Ca3AlO in Pm-3m, +1% uniaxial strain along [110], other dimensions held by SOGGA → electronic DOS in a window of about ±0.2 eV centered on the Fermi energy 0.698 states/eV per atom, E_strain 0.620 meV/atom, applied uniaxial stress (σ > 0 for tension) 1.083 GPa
Ba₂CoAuN in P4/mmm, tetragonal, at 4.5 GPa by SOGGA → volume per atom 20.9 Å³ per atom
Fe3InSn2 in P6/mmm by DFT-PBEsol (remark: not the ground state) → magnetic moment 0.85 μB/atom
HfPtNiZn in F-43m, cubic, -1% biaxial strain in the (111) plane by DFT-HSE06 → theoretical E_gap 0.00 eV
Mg₇Ga in Fm-3m, cubic by PET-MAD-S 1.6 (machine-learned potential) → B0 38 GPa
Ir4P4Te3S in R3, -1.5% biaxial strain in the (0001) plane by MACE-MPA-0 (machine-learned potential) (remark: without LO-TO splitting) → ω_max(Γ) 370 cm-1
γ-InSe in R3m, rhombohedral by r2SCANh → theoretical E_gap 1.25 eV [measured: band gap = 1.35 eV (at an unstated temperature, from exciton peaks in transmission)]
Cd₃HgSb₄As₄ in R3m, rhombohedral, +4.5% biaxial strain in the (0001) plane, other dimensions held by DFT-HSE06 → electronic DOS in a window of about ±0.4 eV centered on the Fermi energy 0.298 states/eV per atom, mean biaxial stress (tension positive) 2.316 GPa
rutile SnO2 in P42/mnm, +1.6% uniaxial strain along [110] by DFT-PBEsol → volume per atom 12.3 Å³ per atom [measured: unstrained SnO2 (P42/mnm): volume = 11.97 Å³/atom (diffraction)]
SrPbAs in Cmcm by PET-OMat-S (machine-learned potential) (remark: without LO-TO splitting) → ω_max(Γ) 153 cm-1
Hg2SiS4 in I-4 by PBEsol+D3(BJ) → electron effective mass 0.22 m_0
Li₃YAs₂ in P-3m1, trigonal by PET-MAD-S 1.6 (machine-learned potential) → lowest Γ-point phonon frequency excluding acoustic modes (imaginary reported as negative) 128.1 cm-1
CuAlSeS in Cm, monoclinic by r2SCAN+SOC → enthalpy of formation -0.73 eV atom⁻¹
Hf₂Sn in I4/mmm, tetragonal by DFT (LDA) → enthalpy of formation -0.38 eV atom⁻¹
Ba₂ScTaO₆ in P4/mmm, tetragonal by TASK → electron effective mass 0.65 m_0
8H-SiC by DD-RSH-CAM → theoretical E_gap 2.98 eV [measured: band gap = 2.86 eV (8H, indirect, exciton gap)]
LaNaO₂ in R-3m, rhombohedral by WC → volume per atom 19.8 Å³ per atom
RhCu₃ in Cmmm, orthorhombic by TM → theoretical E_gap 0.00 eV
K₂P₂SO₅ in Imm2, orthorhombic by DFT (LDA) (remark: doubtful: it includes the strain energy of another functional's geometry) → enthalpy of formation -2.08 eV atom⁻¹
La2YInN in P4/mmm by DFT-r2SCAN → B0 76 GPa
CaS₂ in I4/mcm, tetragonal by DFT (LDA) → single-crystal elastic constant C13 31.62 GPa, single-crystal elastic constant C33 114.8 GPa, single-crystal elastic constant C44 39.84 GPa, Poisson's ratio from the Hill-averaged bulk and shear moduli 0.242, polycrystalline P-wave velocity 6.516 km/s, transverse elastic wave velocity in the polycrystal 3.800 km/s
Sr₂FeAuP₂ in P-6m2, hexagonal by HISS (remark: not the ground state; doubtful) → volume per atom 22.7 Å³ per atom
BaAu₂GeSe₄ in I222, orthorhombic by DFT-PBEsol → Hill-averaged shear modulus GH 8.77 GPa, E_VRH 24.14 GPa, Poisson's ratio from the Hill-averaged bulk and shear moduli 0.376, polycrystalline P-wave velocity 2.497 km/s, transverse elastic wave velocity in the polycrystal 1.111 km/s, Debye temperature from elastic constants 124.6 K
Zr₂Ti₂GeSi in P4mm, tetragonal by MACE-MPA-0 (machine-learned potential) → enthalpy of formation -0.79 eV atom⁻¹
Y₃NiGa₃Si₂ in P-62m, hexagonal by DFT-HSE06 → theoretical E_gap 0.00 eV
Rb₃TeF in Pm-3m, cubic, +1% biaxial strain in the (001) plane by DFT-r2SCAN → lowest Γ-point phonon frequency excluding acoustic modes (imaginary reported as negative) 47.33 cm-1
W2IrPt in Cmmm by DFT-r2SCAN → volume per atom 15.1 Å³ per atom
wurtzite AlAs in P6₃mc, hexagonal, +1.2% uniaxial strain along [0001] by RS-DDH → theoretical E_gap 2.23 eV [measured: unstrained AlAs (phase not stated): band gap = 2.24 eV (4 K)]
ZrSSe in P2₁/m, monoclinic, -0.75% biaxial strain in the (100) plane by optPBE-vdW → E_strain 1.287 meV/atom, mean biaxial stress (tension positive) -1.026 GPa
TaCo2Ga in Fm-3m, -3.6% biaxial strain in the (001) plane by DFT-r2SCAN (remark: without LO-TO splitting) → ω_max(Γ) 258 cm-1
InB5P3Sb3 in P3m1 by DFT-HSE06 → electronic DOS in a window of about ±0.4 eV centered on the Fermi energy 0.120 states/eV per atom, single-crystal elastic constant C11 198.4 GPa, single-crystal elastic constant C12 73.17 GPa, single-crystal elastic constant C13 8.12 GPa, single-crystal elastic constant C33 71.89 GPa, single-crystal elastic constant C44 -5.75 GPa
Y₃Lu₃Al₂O₂ in Fmmm, orthorhombic by DFT (LDA) (remark: doubtful: it includes the strain energy of another functional's geometry) → enthalpy of formation -1.54 eV atom⁻¹